We ran r²SCAN+rVV10 on TaSe₄ (C2/c, #15) and found that its incompressibility is 33 GPa.
We ran DFT (r2SCAN) on W₂Tc₃Al (P4/mmm, #123) and found that its incompressibility is 273 GPa.
We ran DFT (r2SCAN) on SrAlTaO₅ (C2/c, #15) and found that its incompressibility is 129 GPa.
We ran r²SCAN+U on LiNiFeO₄ (C2/c, #15) and found that its incompressibility is 127 GPa.
When NaLuS₂ (R3̄m, #166) is calculated with DFT (r2SCAN), the incompressibility is 52 GPa.
When ZrMn₆AlSn₅ (P6̄m2, #187) is calculated with DFT (r2SCAN), the incompressibility is 72 GPa.
When Li₂ZrN₂ (P3̄m1, #164) is calculated with DFT (r2SCAN), the incompressibility is 143 GPa.
We ran DFT (r2SCAN) on Gd2Ni3 (Cmce) and found that its incompressibility is 101 GPa.
We ran DFT (r2SCAN) on CsWCl₆ (C2/c, #15) and found that its incompressibility is 10 GPa.
When AgSc₈In₇F₄₈ (R3̄, #148) is calculated with DFT (r2SCAN), the incompressibility is 14 GPa.
We ran DFT (r2SCAN) on La₂Sn₂O₇ pyrochlore and found that its incompressibility is 173 GPa. Measurements on it find a bulk modulus of 188.9 GPa (powder, ultrasonic resonance).
When Cs₂Pd₃Se₄ (Fmmm, #69) is calculated with DFT (r2SCAN), the incompressibility is 21 GPa.
When Ti₅Cu (Cmmm, #65) is calculated with DFT (r2SCAN), the incompressibility is 115 GPa.
When HfTa₃Ga₂ (Fmm2, #42) is calculated with DFT (r2SCAN), the incompressibility is 183 GPa.
We ran DFT-PBEsol on Mn4FeGa (C2/m) and found that its incompressibility is 179 GPa.
We ran r²SCAN+rVV10 on Ba₂Cd₆In (P3̄m1, #164) and found that its incompressibility is 41 GPa.
We ran r²SCAN+U+rVV10 on CuVO₄ (Imma, #74) and found that its incompressibility is 106 GPa.
We ran r²SCAN+rVV10 on cubic Laves phase LaAl2 (Fd-3m) and found that its incompressibility is 71 GPa. In experiments on it, the bulk modulus is 69 GPa.
We ran DFT (r2SCAN) on BaPd₂Se₄ (P2₁/m, #11) and found that its incompressibility is 42 GPa.
When Nb₆Fe₇ mu phase is calculated with DFT (r2SCAN), the incompressibility is 175 GPa.
We ran DFT (r2SCAN) on AlCrO₃ (P2₁/m, #11) and found that its incompressibility is 161 GPa.
When Hf5Al3N (P63/mcm) is calculated with DFT-PBEsol, the incompressibility is 133 GPa.
When Al₂GeSe (P4̄m2, #115) is calculated with r²SCAN+rVV10, the incompressibility is 64 GPa.
When AlCl3 (C2/m) is calculated with r²SCAN+rVV10, the incompressibility is 24 GPa.